Computed values

crystal & space group & case & method & remark & result & expt. \\
\hline
BaSrNbTiO$_{6}$ & Pmmm & - & MACE-MPA-0 (machine-learned potential) & without LO-TO splitting & maximum zone-center phonon frequency (no LO-TO splitting) 585 cm-1 & - \\
Rb$_{4}$ZnHgCl$_{8}$ & Pm & - & r2SCAN+rVV10 & doubtful: it includes the strain energy of another functional's geometry & formation energy per atom -1.81 eV per atom & - \\
L10 NiFe & P4/mmm & - & PET-OMat-S (machine-learned potential) & - & C$_{44}$ 121.6 GPa & - \\
In$_{2}$SeS & R3m & - & PET-OMat-S+D3(BJ) (machine-learned potential) & without LO-TO splitting & maximum zone-center phonon frequency (no LO-TO splitting) 264 cm-1 & - \\
nickel diarsenide (NiAs$_{2}$) & C2/c & +3% uniaxial strain along [001] & DFT (PBE) & - & lowest q = 0 optical phonon frequency ν$_{opt}$ (minus sign if imaginary) -61.61 cm-1 & - \\
NbZrN$_{2}$ & P4/mmm & - & PET-OMAD-S (machine-learned potential) & - & lowest q = 0 optical phonon frequency ν$_{opt}$ (minus sign if imaginary) -48.80 cm-1 & - \\
B$_{2}$NSb & P3m1 & at 2 GPa & DFT (PBEsol) & doubtful: the average over energy may be far from the value at the Fermi level itself, and can even change the other way & average DOS within approximately ±0.4 eV of the Fermi level 0.265 states/eV per atom & - \\
As1 Br1 Mg2 & R3m & - & HSE06@PBE & - & calculated band-gap energy 0.84 eV & - \\
Ni4B3 & C2/c & - & DFT-LDA & - & cell length a 6.261 Å; b-axis lattice constant 4.789 Å; cell length c 7.710 Å; density ρ 7.846 g/cm³; mean distance to the closest neighbouring atom 1.954 Å; β angle of the conventional unit cell 101.9 degrees & a = 6.428, b = 4.88, c = 7.819 Å (crystal structure refinement, on the paper's own axes), density 7.43 g/cm³ (monoclinic, theoretical density) \\
Ti6GaPb & P-6m2 & +3% uniaxial strain along [11-20] & PET-OMat-S (machine-learned potential) & - & energy relative to the unstrained structure 0.729 meV atom⁻¹; uniaxial stress (tension positive) 0.648 GPa & - \\
Ba$_{3}$SrO$_{4}$ & Pm$\bar{3}$m & +4.5% uniaxial strain along [001], other dimensions held & DFT (PBE) & - & CBM effective mass 0.53 m_0 & - \\
BaSnTi$_{2}$O$_{6}$ & Pmm2 & - & MACE-MPA-0 (machine-learned potential) & doubtful: it relaxed to a cell whose proportions differ from the given one's by over 8% & arithmetic mean of the Voigt and Reuss shear moduli 38.84 GPa; E$_{Hill}$ 94.36 GPa; Hill-averaged Poisson ratio 0.215; polycrystalline longitudinal sound velocity 4.683 km s⁻¹; polycrystalline transverse sound velocity 2.822 km s⁻¹; Debye temperature from elastic wave velocities 374.7 K & - \\
WTaTe$_{4}$ & - & nanosheet, -0.75% biaxial strain in its plane & RPBE & - & WF 4.69 eV & - \\
Sr$_{2}$TlAsI$_{2}$ & P$\bar{6}$m2 & +2.25% biaxial strain in the (0001) plane & r2SCAN meta-GGA & - & energy relative to the unstrained structure 5.942 meV atom⁻¹; average in-plane stress (tensile positive) 1.116 GPa & - \\
silver aluminate (AgAlO$_{2}$) & P6$_{3}$/mmc & +1.5% biaxial strain in the (0001) plane & SevenNet-l3i5+D3(BJ) (machine-learned potential) & - & mean atomic volume 11.4 Å³ per atom & unstrained AgAlO2 (P63/mmc): volume 11.09 Å³/atom (diffraction) \\
ZrSi$_{3}$N$_{4}$ & R$\bar{3}$m & - & SevenNet-l3i5 (machine-learned potential) & - & formation energy per atom -0.42 eV per atom & - \\
germanium selenide (GeSe) & - & nanosheet, +1% uniaxial strain in its plane, at right angles to a shortest lattice vector & DFT (PBE) & - & CBM depth below vacuum 3.36 eV & - \\
LAO (LaAlO$_{3}$) & I4/mcm & at 16 GPa & DFT (PBEsol) & - & cell length a 5.212 Å; cell length c 7.408 Å; density ρ 7.061 g/cm³; mean distance to the closest neighbouring atom 1.981 Å; average nearest-neighbor distance at the 8-coordinate La site 2.554 Å & LaAlO3 (rhombohedral perovskite, R-3c) at ambient pressure: density 6.51 g/cm³ \\
Pb$_{2}$SbBr & P3m1 & -0.75% biaxial strain in the (0001) plane & GLLB-SC & - & CBM effective mass 0.41 m_0 & - \\
scandia (Sc$_{2}$O$_{3}$) & R$\bar{3}$c & - & r2SCAN meta-GGA & - & lowest q = 0 optical phonon frequency ν$_{opt}$ (minus sign if imaginary) 208.5 cm-1 & - \\
NbMnCo$_{3}$Cu$_{3}$ & P$\bar{4}$m2 & - & DFT (PBEsol) & - & density ρ 9.112 g/cm³; mean distance to the closest neighbouring atom 2.525 Å; cell length a 3.596 Å; cell length c 7.260 Å; average nearest-neighbor distance at the 12-coordinate Mn site 2.534 Å & - \\
LiRu$_{3}$Si$_{2}$ & P6/mmm & on the lattice of YRu3Si2 & DFT (PBEsol) & - & total magnetic moment per atom 0.26 μB per atom & - \\
GeSiC2 & P3m1 & +2.4% biaxial strain in the (11-20) plane & MACE-MPA-0 (machine-learned potential) & - & lowest q = 0 optical phonon frequency ν$_{opt}$ (minus sign if imaginary) 190.6 cm-1 & - \\
Cu$_{2}$PI & P3m1 & - & PBE+D3(BJ) & - & density ρ 5.557 g/cm³; mean distance to the closest neighbouring atom 2.300 Å; cell length a 3.758 Å; d$_{avg}$ (Cu site to first-shell neighbours) 2.257 Å & - \\
Sc & R-3m & +2% biaxial strain in the (0001) plane, other dimensions held & DFT (PBEsol) & - & calculated band-gap energy 0.00 eV & unstrained Sc (P63/mmc): band gap 0 eV (a metal, no gap) \\
GaAlO3 & Cm & - & DFT (PBE) & - & density ρ 4.657 g/cm³; mean distance to the closest neighbouring atom 1.842 Å; cell length a 12.22 Å; b-axis lattice constant 3.011 Å; cell length c 5.772 Å; β angle of the conventional unit cell 103.8 degrees & - \\
Cr$_{2}$SbBi & P$\bar{6}$m2 & - & DFT (PBE) & - & mean atomic volume 21.8 Å³ per atom & - \\
SnGeO2 & P4/nmm & +1.5% biaxial strain in the (001) plane & rev-vdW-DF2 & - & energy relative to the unstrained structure 3.796 meV atom⁻¹; average in-plane stress (tensile positive) 2.685 GPa & - \\
NaSb & F-43m & - & DFT (PBE) & - & formation energy per atom 0.60 eV per atom & NaSb (P21/c): formation enthalpy -66.11 kJ/mol (selected value of Hultgren et al.) \\
InBAsP & Pmn2$_{1}$ & -1.6% biaxial strain in the (001) plane & HSE06@PBE & - & calculated band-gap energy 0.89 eV & - \\
Sr$_{2}$BiTaO$_{6}$ & P4/mmm & - & r2SCAN meta-GGA & - & formation energy per atom -2.50 eV per atom & - \\
Au$_{2}$SbAsO$_{8}$ & C2 & - & DFT (PBE) & - & calculated band-gap energy 1.79 eV & - \\